SrTb2O4 (Pnma): calculated and measured properties

Volume. Calculations give 14.79 Å³/atom with DFT (r2SCAN). In the lab it is 14.91 Å³/atom (diffraction).